Measurements on CsH2PO4 (P21/m) find a = 7.912, b = 6.383, c = 4.882 Å (295 K, on the paper's own axes). Measurements on unstrained CsH2PO4 (P21/m) find a density of 3.304 g/cm³ (298 K). Calculations on monoclinic cesium dihydrogen phosphate (CsH2PO4) (P2_1/m, No. 11) (under uniaxial strain of -4.5% in the [001] direction) with r²SCAN yield a lattice constant a of 4.935 Å, a length of lattice vector b of 6.408 Å, a c of 7.527 Å, a theoretical density of 3.349 g/cm³, an avg. NN distance rNN of 1.457 Å and a minimum first-shell distance around P of 1.502 Å. With GGA-PBEsol, we obtain for Mn3Sn (P63/mmc) a lattice constant a of 5.366 Å, a c of 4.248 Å, a theoretical density of 8.889 g/cm³, an avg. NN distance rNN of 2.494 Å, a minimum first-shell distance around Sn of 2.687 Å and a distance from tin to the furthest atom in its first coordination sphere of 2.718 Å. With GGA-PBEsol, we obtain for YSc3Al3N7 (R3m) a lattice constant a of 3.091 Å, a c of 52.75 Å, a theoretical density of 4.598 g/cm³, an avg. NN distance rNN of 2.159 Å, a minimum first-shell distance around Al of 2.102 Å and a distance from aluminum to the furthest atom in its first coordination sphere of 2.128 Å. Calculations on tetragonal GeSc2Se2Te2 (I-4m2, No. 119) (-0.8% (001) biaxial strain) with r²SCAN yield a lattice constant a of 5.626 Å, a c of 11.60 Å, a theoretical density of 5.207 g/cm³, an avg. NN distance rNN of 2.787 Å, a minimum first-shell distance around Te of 2.813 Å and a distance from tellurium to the furthest atom in its first coordination sphere of 2.946 Å. With GGA-PBE, we obtain for monoclinic Sn2Ge2STe3 (Cm, No. 8) a lattice constant a of 7.695 Å, a length of lattice vector b of 4.276 Å, a c of 14.28 Å, a theoretical density of 5.758 g/cm³, an avg. NN distance rNN of 2.824 Å and a conventional-cell β of 101.8 deg. With GGA-PBE, we obtain for cubic Fe12Co10ZnB6 (Fm-3m, No. 225) a lattice constant a of 10.52 Å. Calculations on cubic Sr2SnTiO6 (Fm-3m, No. 225) with GGA-PBEsol yield a lattice constant a of 7.955 Å, a theoretical density of 5.776 g/cm³, an avg. NN distance rNN of 2.127 Å, a minimum first-shell distance around Ti of 1.944 Å and a distance from titanium to the furthest atom in its first coordination sphere of 1.944 Å. Calculations on ZrMoC2 (P4/mmm) (+1.5% uniaxial strain along [001]) with GGA-PBEsol yield a lattice constant a of 3.175 Å, a c of 4.527 Å, a theoretical density of 7.683 g/cm³, an avg. NN distance rNN of 2.245 Å, a minimum first-shell distance around C of 2.245 Å and a distance from carbon to the furthest atom in its first coordination sphere of 2.264 Å. In the lab, PtSi (Pnma) shows a = 5.61, b = 3.6, c = 5.95 Å (powder, X-ray diffraction, on the paper's own axes). In the lab, unstrained PtSi (MnP type, Pnma) shows a density of 12.394 g/cm³ (X-ray density). Calculations on orthorhombic PtSi (Pnma) (+1% biaxial strain in the (100) plane) with GGA-PBEsol yield a lattice constant a of 5.520 Å, a length of lattice vector b of 3.646 Å, a c of 5.982 Å, a theoretical density of 12.31 g/cm³, an avg. NN distance rNN of 2.419 Å and a minimum first-shell distance around Pt of 2.419 Å. With GGA-PBEsol, we obtain for monoclinic Zn2Sn3O8 (C2/m, No. 12) (at p = 1.5 GPa) a lattice constant a of 9.793 Å, a length of lattice vector b of 6.126 Å, a c of 5.404 Å, a theoretical density of 6.394 g/cm³, an avg. NN distance rNN of 2.024 Å and a minimum first-shell distance around Sn of 2.032 Å. Calculations on MgCd3S2Se2 (Amm2) (+2.4% biaxial strain in the (010) plane) with GGA-PBEsol yield a lattice constant a of 4.286 Å, a length of lattice vector b of 8.161 Å, a c of 12.07 Å, a theoretical density of 4.592 g/cm³, an avg. NN distance rNN of 2.542 Å and a minimum first-shell distance around Se of 2.605 Å. Calculations on monoclinic MoReTe4 (Cm, No. 8) with PBE+D3(BJ) yield a lattice constant a of 14.16 Å, a length of lattice vector b of 3.391 Å, a c of 6.148 Å, a theoretical density of 9.045 g/cm³, an avg. NN distance rNN of 2.685 Å and a conventional-cell β of 99.79 deg. With r²SCAN, we obtain for monoclinic LaTi3Si4 (Pm, No. 6) (-3.6% (010) biaxial strain) a lattice constant a of 5.015 Å, a length of lattice vector b of 3.799 Å, a c of 7.146 Å, a theoretical density of 4.819 g/cm³, an avg. NN distance rNN of 2.535 Å and a minimum first-shell distance around Si of 2.411 Å. When SrZrO3 (perovskite, Pnma) is measured, a = 4.101 Å (on the paper's own axes). When unstrained SrZrO3 (Pnma) is measured, the density is 5.48 g/cm³. Calculations on orthorhombic strontium zirconate (SrZrO3) (Pnma, No. 62) (+0.75% (001) biaxial strain) with GGA-PBEsol yield a lattice constant a of 5.859 Å, a length of lattice vector b of 8.224 Å, a c of 5.723 Å, a theoretical density of 5.464 g/cm³, an avg. NN distance rNN of 2.178 Å and a minimum first-shell distance around O of 2.094 Å. Calculations on orthorhombic NaCd (Pmmn, No. 59) (under uniaxial strain of +1.2% in the [100] direction) with GGA-PBEsol yield a lattice constant a of 3.176 Å, a length of lattice vector b of 5.154 Å, a c of 5.936 Å, a theoretical density of 4.628 g/cm³, an avg. NN distance rNN of 3.143 Å and a minimum first-shell distance around Na of 3.143 Å. Measurements on ScAs (Fm-3m) find a = 5.487 Å (NaCl type). With GGA-PBE, we obtain for NaCl-type scandium arsenide a lattice constant a of 5.488 Å, a theoretical density of 4.817 g/cm³, an avg. NN distance rNN of 2.744 Å, a minimum first-shell distance around As of 2.744 Å and a distance from arsenic to the furthest atom in its first coordination sphere of 2.744 Å. Calculations on tetragonal ZrWN2 (P4/mmm, No. 123) with GGA-PBEsol yield a lattice constant a of 3.122 Å, a c of 4.414 Å, a theoretical density of 11.70 g/cm³, an avg. NN distance rNN of 2.207 Å, a minimum first-shell distance around W of 2.207 Å and a distance from tungsten to the furthest atom in its first coordination sphere of 2.208 Å. With r²SCAN, we obtain for orthorhombic Ti2SiGe (Pmma, No. 51) a lattice constant a of 6.379 Å, a length of lattice vector b of 3.560 Å, a c of 6.167 Å, a theoretical density of 4.658 g/cm³, an avg. NN distance rNN of 2.601 Å and a minimum first-shell distance around Ge of 2.601 Å. Calculations on AlB3N2P2 (Pmm2) with rVV10 yield a lattice constant a of 2.818 Å, a length of lattice vector b of 6.926 Å, a c of 5.628 Å, a theoretical density of 2.258 g/cm³ and an avg. NN distance rNN of 1.636 Å. Calculations on orthorhombic ZrFeGe2 (Immm, No. 71) with GGA-PBE yield a lattice constant a of 5.292 Å, a length of lattice vector b of 8.020 Å and a c of 17.74 Å. With GGA-PBEsol, we obtain for ZnNi3O4 (R-3m) (+1% biaxial strain in the (0001) plane) a lattice constant a of 5.950 Å, a c of 7.099 Å, a theoretical density of 6.992 g/cm³, an avg. NN distance rNN of 2.086 Å, a minimum first-shell distance around Ni of 2.086 Å and a distance from nickel to the furthest atom in its first coordination sphere of 2.086 Å. Calculations on trigonal MgCdHgSe3 (P3m1, No. 156) (-1.6% (11-20) biaxial strain) with r²SCAN yield a lattice constant a of 4.279 Å, a c of 10.35 Å, a theoretical density of 5.721 g/cm³, an avg. NN distance rNN of 2.603 Å, a minimum first-shell distance around Cd of 2.636 Å and a distance from cadmium to the furthest atom in its first coordination sphere of 2.642 Å. With GGA-PBE, we obtain for Hg5SSe2Te2 (R3m) a lattice constant a of 4.507 Å, a c of 55.27 Å, a theoretical density of 7.418 g/cm³ and an avg. NN distance rNN of 2.712 Å. In the lab, PbTiO3 (Pm-3m) shows a = 3.97 Å (cubic). In the lab, PbTiO3 (P4mm) shows a density of 7.9 g/cm³ (single crystal). With LDA, we obtain for cubic PbTiO3 (Pm-3m) a lattice constant a of 3.889 Å, a theoretical density of 8.553 g/cm³ and an avg. NN distance rNN of 2.106 Å. With GGA-PBE, we obtain for tetragonal VF2Cl (P4/mmm, No. 123) (+1% (110) biaxial strain) a lattice constant a of 3.892 Å, a c of 4.824 Å, a theoretical density of 2.828 g/cm³, an avg. NN distance rNN of 2.062 Å, a minimum first-shell distance around Cl of 2.412 Å and a distance from chlorine to the furthest atom in its first coordination sphere of 2.412 Å. Calculations on Na2NBr (P-6m2) with r²SCAN yield a lattice constant a of 3.970 Å, a c of 11.97 Å, a theoretical density of 2.844 g/cm³ and an avg. NN distance rNN of 2.423 Å. As measured, Li2SO4 (P21/c) has a = 8.474 Å (diffraction, on the paper's own axes). As measured, unstrained Li2SO4 (P21/c) has a density of 2.22 g/cm³ (298 K). With GGA-PBE, we obtain for monoclinic lithium sulfate (under uniaxial strain of -2% in the [010] direction) a lattice constant a of 8.596 Å, a length of lattice vector b of 4.908 Å, a c of 8.411 Å, a theoretical density of 2.163 g/cm³, an avg. NN distance rNN of 1.619 Å and a minimum first-shell distance around O of 1.489 Å. With GGA-PBEsol, we obtain for a two-dimensional crystal of ZrSnSe4 (uniaxial Δa/a0 = -0.5%, with a the shortest lattice vector) a lattice constant a of 3.693 Å, a length of lattice vector b of 6.686 Å, an avg. NN distance rNN of 2.680 Å, a separation of the outermost nuclei along the surface normal of 3.202 Å, a minimum first-shell distance around Zr of 2.670 Å and a distance from zirconium to the furthest atom in its first coordination sphere of 2.712 Å. Calculations on tetragonal Li2SrTa2S7 (I4/mmm, No. 139) with GGA-PBE yield a lattice constant a of 4.879 Å, a c of 21.05 Å, a theoretical density of 4.560 g/cm³ and an avg. NN distance rNN of 2.494 Å. In experiments on FeB (Pnma), a = 5.502, b = 2.948, c = 4.06 Å (300 K, diffraction, on the paper's own axes) and the density is 6.75 g/cm³. With GGA-PBEsol, we obtain for B27 iron monoboride a lattice constant a of 5.357 Å, a length of lattice vector b of 2.939 Å, a c of 3.969 Å, a theoretical density of 7.085 g/cm³, an avg. NN distance rNN of 1.958 Å and a minimum first-shell distance around B of 1.791 Å. Calculations on monoclinic Ga3P2N (Cc, No. 9) (under uniaxial strain of +1% in the [100] direction) with GGA-PBEsol yield a lattice constant a of 6.321 Å, a length of lattice vector b of 10.85 Å, a c of 6.218 Å, a theoretical density of 4.704 g/cm³, an avg. NN distance rNN of 2.099 Å and a minimum first-shell distance around N of 1.980 Å. With PBE+U, we obtain for orthorhombic BaCdFe4O8 (Imm2, No. 44) a lattice constant a of 8.281 Å, a length of lattice vector b of 9.387 Å and a c of 5.237 Å.